At the DFT-PBEsol level, wurtzite AlAs (P63mc) shows an atomic volume of 22.8 A^3/atom. Experimentally, AlAs (F-43m) has a volume of 22.67 Å³/atom (diffraction).

At the SevenNet-0 (machine-learned potential) level, Ir1 O8 Ru1 Ti2 (Cmm2, #35) (ε_[010] = -2%, uniaxial) shows an atomic volume of 10.9 A^3/atom.

At the DFT-r2SCAN level, Al8 Mn4 Zr1 (I4/mmm, #139) (2 GPa) shows an atomic volume of 13.7 A^3/atom.

According to PET-MAD-S 1.6+D3(BJ) (machine-learned potential), Cd1 S4 Zn3 (P3m1, #156) ((10-10) in-plane biaxial strain of +0.75%) has an atomic volume of 20.8 A^3/atom.

At the AM05 level, CuGaBTe4 (I-4) (-1% uniaxial strain along [001]) shows an atomic volume of 25.8 A^3/atom.

According to PET-OMat-S (machine-learned potential), CuPt-ordered InGaSb2 (ε_[11-20] = +1%, uniaxial) has an atomic volume of 33.5 A^3/atom.

According to WC, LiSbOSe (R3m) has an atomic volume of 17.4 A^3/atom.

According to DFT-PBEsol, LiBiS3 (R-3c) has an atomic volume of 21.6 A^3/atom.